Calculated properties

* PbCs2F6 (P-3m1): vdW-DF3-opt2 energy of formation -2.61 eV per atom
* TiVSiGe3 (C2): PBEsol+DMFT calculated band gap 0.00 eV
* In5Si (P2/m): r2SCAN meta-GGA lattice constant a 5.154 Å, lattice constant b 3.556 Å, lattice constant c 8.530 Å, density 6.711 g/cm³, mean distance to the nearest neighbour 3.031 Å, mean distance from Si to its 8 nearest neighbours 2.996 Å
* ordered In0.4Al0.6As (I-4m2): GGA-PBEsol shear modulus (Hill average) 33.51 GPa, Young's modulus (Hill average) 85.86 GPa, elastic constant C11 117.8 GPa, elastic constant C12 28.97 GPa, elastic constant C13 50.38 GPa
* BeSe (P4/nmm), +1% uniaxial strain along [100]: GFN1-xTB (tight binding) (remark: without LO-TO splitting) top optical phonon 501 cm⁻¹ [expt.: BeSe (F-43m): highest zone-centre phonon = 501 cm⁻¹ (film, Raman scattering)]
* NbIr2Ga (I4/mmm): r2SCAN meta-GGA (remark: without LO-TO splitting) top optical phonon 231 cm⁻¹
* LiTiRhSi (F-43m): GGA-PBEsol mean electron mass 0.72 electron masses
* RuCuAl2 (P63mc): LAK volume 14.7 Å³ per atom
* In3AlBa (I4mm), lattice fixed to that of BaMgIn3: HSEsol calculated band gap 0.00 eV
* ordered Sn0.125Si0.875 (Cmm2): r2SCAN meta-GGA bulk modulus 80 GPa
* AlB4N4P (R3m), [11-20]–[1-100] shear strain: +2.4%: HISS (remark: doubtful) calculated smallest direct gap 2.816 eV
* ordered Cd0.75Zn0.25S (P-4m2): HSE06 hybrid DFT calculated band gap 2.31 eV
* Nb2CdMgS7 (C2): r2SCAN meta-GGA (remark: doubtful: the cell and its end members may not have kept one structure) energy of mixing from Mg2Nb2S7 and Cd2Nb2S7 in the C2/m structure 3.590 meV/atom
* L12 titanium trialuminide: SevenNet-l3i5 (machine-learned potential) (remark: without LO-TO splitting) top optical phonon 308 cm⁻¹
* Cd2Hg2ZnS5 (R3m), +1.5% biaxial strain in the (0001) plane: GGA-PBEsol energy relative to the unstrained cell 3.257 meV/atom, mean in-plane stress, positive in tension 1.454 GPa
* Cs2AgRhCl6 (P-3m1), +1% biaxial strain in the (10-10) plane: GLLB-SC calculated band gap 2.83 eV
* HgTe (P3221): HSE06 hybrid DFT lattice constant a 4.724 Å, lattice constant c 10.34 Å, density 8.179 g/cm³, mean distance to the nearest neighbour 2.695 Å, shortest distance from Hg to its first shell of neighbours 2.695 Å, longest distance from Hg to its first shell of neighbours 2.695 Å [expt.: HgTe (coloradoite, F-43m): density = 8.07 g/cm³ (natural mineral, specific gravity)]
* BiBaO2Br (I4mm): r2SCAN+D3(BJ) static permittivity 18.5
* PbHgF6 (R-3): HSE06 hybrid DFT calculated band gap 2.93 eV
* Ba2HfMnO6 (Fm-3m): GGA-PBEsol (remark: not the ground state; doubtful) mean electron mass 0.86 electron masses
* BaAlAs2O8 (P-3m1): MACE-MPA-0 (machine-learned potential) lowest optical phonon at the zone centre (negative if imaginary) -78.37 cm⁻¹
* Fe2CoNiPd4P4 (I-42m), +4.5% shear strain between [100] and [001]: mTASK density of states within about 0.4 eV of the Fermi level 0.320 states/eV per atom
* Ba2TlKBr6 (R3): GGA-PBEsol calculated smallest direct gap 4.209 eV
* Mo2LaCsO8 (P-3m1): WC calculated smallest direct gap 4.136 eV